Calculated properties

Within HSE, Ni3GaSb (Pnma) is found to have a theoretical E_gap of 0.00 eV.
Within HSE, BiInO3 (I4/m) is found to have a theoretical E_gap of 3.60 eV.
Within HSE06 with spin-orbit coupling, CaMgSnTe3 (P3m1) is found to have a theoretical E_gap of 1.08 eV.
In the lab, Ga2Te3 (sphalerite type, F-43m) shows a band gap of 1.1 eV. Within HSE, Ga2Te3 (Cc) is found to have a theoretical E_gap of 1.37 eV.
BaSrCoUO6 (P-1) was studied in r²SCAN+U, where its theoretical E_gap equals 1.83 eV.
TbIrSe3 (Cmcm) was studied in r²SCAN+rVV10 (remark: 4f levels left out), where its theoretical E_gap equals 0.40 eV.
Within HSE, InAl3Sb4 (Pmn21) is found to have a theoretical E_gap of 1.38 eV.
Cs15AgCa16I16Br32 (Cm) was studied in r²SCAN0, where its theoretical E_gap equals 5.78 eV.
Within r²SCAN+U, orthorhombic gadolinium nickelate is found to have a theoretical E_gap of 0.25 eV.
LuBi3O6 (C222) was studied in r²SCAN+U, where its theoretical E_gap equals 0.14 eV.
SrCa2O3 (P-3m1) was studied in HSE, where its theoretical E_gap equals 5.00 eV.
Na4Ag2VCl8 (I4/mmm) was studied in HSE, where its theoretical E_gap equals 2.81 eV.
AlGeO2(AsO4) (P1) was studied in HSE, where its theoretical E_gap equals 5.36 eV.
When ZnInGaO4 (phase not stated) is measured, the band gap is 3.4 eV. ZnInGaO4 (indium gallium zinc oxide) (P2/m) was studied in HSE, where its theoretical E_gap equals 3.02 eV.
When CuGaO2 (R-3m) is measured, the band gap is 2.55 eV (powder, optical absorption). 3R-copper gallium oxide was studied in HSE, where its theoretical E_gap equals 2.50 eV.
Within HSE, SrLa2O4 (R-3m) is found to have a theoretical E_gap of 5.20 eV.